When the V_Se^{0} defect (next to 3 W) in TaWS2Se2 (P3m1) (relative to the pure elements, supercell of 24 atoms) is calculated with MACE-MPA-0 (machine-learned potential) (remark: doubtful: it includes the strain energy of another functional's geometry), the E_form is 2.28 eV.
We ran PBEsol+D3 on Al2In4As5P (P1) and found that its electron effective mass m* is 0.03 m0.
We ran PBE on W2Pt3Au3 (P4mm) and found that its mean atomic volume is 16.6 Å³ per atom.
We ran PBE on Si7Ge2C2Sn3 (Cm) and found that its mean atomic volume is 20.3 Å³ per atom.
We ran PBE on GaAl2PAs2 (I-4m2) and found that its lattice constant a is 4.008 Å, its lattice parameter c is 16.93 Å, its crystallographic density D_x is 3.719 g cm⁻³, its average nearest-neighbour interatomic distance is 2.440 Å and its minimum nearest-neighbour distance is 2.410 Å.
We ran r²SCAN on the (001) surface of KCl (t_film = 12.5 Å) and found that its E_vac − E_CBM is 0.73 eV. When KCl (Fm-3m) is measured, the electron affinity is 0.4 eV.
We ran PBE on the O_N defect (site 5 of 6) in ScInAlN3 (P3m1) (site fraction 1/24) and found that its substitution energy is -2.61 eV.
We ran optB88-vdW on Hf2ZrS6 (C2/m) and found that its hole effective mass (harmonic mean over directions) is 0.660 m0.
We ran MACE-MPA-0 (machine-learned potential) on the (11-20) surface of R8 Ge (R-3) (17.5 Å film, hydrogen-capped) and found that its surface energy γ relative to the bulk crystal and gas-phase H2 is 0.258 J/m2.
When the V_Ni^{0} defect in half-Heusler TiNiSn (F-43m) (relative to the pure elements, supercell of 24 atoms) is calculated with PBE, the E_form is 2.16 eV.
When a neutral P-on-In antisite in InBP2 (R3m) (28-atom cell) is calculated with r2SCAN+rVV10, the DOS within ~0.4 eV of E_F is 0.038 states/eV per atom.
We ran AM05 on FeB-type TiSi and found that its DOS within ~0.2 eV of E_F is 0.312 states/eV per atom.
When rock-salt SnSe (Fm-3m) is calculated with PBEsol, the mean atomic volume is 26.3 Å³ per atom. As measured, SnSe (Fm-3m) has a volume of 27.27 Å³/atom (diffraction).
We ran r²SCAN on GaP and found that its formation enthalpy is -0.52 eV atom⁻¹. In experiments on it, the formation enthalpy is -100 kJ/mol (298 K, thermochemical tables).
We ran PBE on a (100) film of Fe4Co (about 11 Å thick ({211} on the underlying cubic axes), with Ru for the outermost Fe) and found that its net magnetic moment μ is 1.89 μ_B/atom.
When ScAlO3 perovskite (Pnma) is calculated with PBE, the theoretical VBM–CBM gap is 4.60 eV.
We ran EAM (force field) on CoPtCu (P3m1) and found that its lowest zone-centre optic mode frequency (negative when imaginary) is 75.39 1/cm.
We ran PBE on PtNiGe2 (Pmn21) and found that its DOS(E_F) is 0.312 states/eV per atom.
When Na3CuO2 (R-3c) is calculated with PBEsol+U, the mean atomic volume is 14.5 Å³ per atom.
When the V_Cd^{0} defect in CdGa2O4 spinel (relative to the pure elements, supercell of 28 atoms) is calculated with PBEsol, the E_form is 5.48 eV.
We ran GFN1-xTB (tight binding) on HfSi2N4 (I-42d) (remark: doubtful: it relaxed to a cell whose proportions differ from the given one's by over 8%) and found that its theoretical VBM–CBM gap is 1.59 eV.
When the (100) surface of In3P2As (Imm2) (t_film = 6.3 Å) is calculated with HSE06@PBE, the ionization energy is 5.45 eV.
When the (010) surface of TiGe2 (Immm) (t_film = 5.3 Å) is calculated with optB86b-vdW (remark: doubtful: it includes the strain energy of another functional's geometry), the γ_surf is 1.59 J/m2.
When the O_F defect in rutile MgF2 (P42/mnm) (+1.5% biaxial strain in the (001) plane, 1/16 doping) is calculated with PBE, the lattice constant a is 4.754 Å, the lattice parameter c is 3.068 Å, the doped-site bond distance d_avg, averaged over the 3 nearest neighbours is 2.061 Å and the change in average atomic volume is 0.335 %.
When the (100) surface of rutile CrO2 (P42/mnm) (11.1 Å film) is calculated with vdW-DF-cx, the net magnetic moment μ is 0.67 μ_B/atom.
We ran PBE+D3 on Na5Cl3Br2 (C2/m) (remark: doubtful: it includes the strain energy of another functional's geometry) and found that its formation enthalpy is -1.90 eV atom⁻¹.
We ran PBE on the (111) surface of Cs2ZrI6 (Fm-3m) (t_film = 20.0 Å) and found that its theoretical smallest direct gap is 1.784 eV.
When GeSSe (P3m1) is calculated with PBE+D3(BJ), the Voigt–Reuss–Hill shear modulus is 23.98 GPa, the modulus of elasticity (Hill average) is 60.10 GPa, the C11 is 134.5 GPa, the C12 is 42.67 GPa, the C13 is 15.44 GPa and the C33 is 35.29 GPa.
When a neutral O interstitial in BaSrTi2O6 (I4mm) (30-atom cell) is calculated with PBEsol, the maximum atomic displacement in the host lattice is 0.745 Å.
We ran PBEsol on the Pb_Zr defect in HfZrN2 (P4/mmm) (biaxial ε_∥ = +1% on (001), 6.25% Pb) and found that its lattice constant a is 3.232 Å, its lattice parameter c is 4.537 Å, its doped-site bond distance d_avg, averaged over the 6 nearest neighbours is 2.401 Å and its change in average atomic volume is 0.458 %.
We ran PBEsol on the (110) surface of zinc-blende HgSe (F-43m) (8.8 Å film) and found that its E_vac − E_CBM is 4.75 eV.
When Al3InO6 (R3) is calculated with r²SCAN, the hole effective mass (harmonic mean over directions) is 2.004 m0.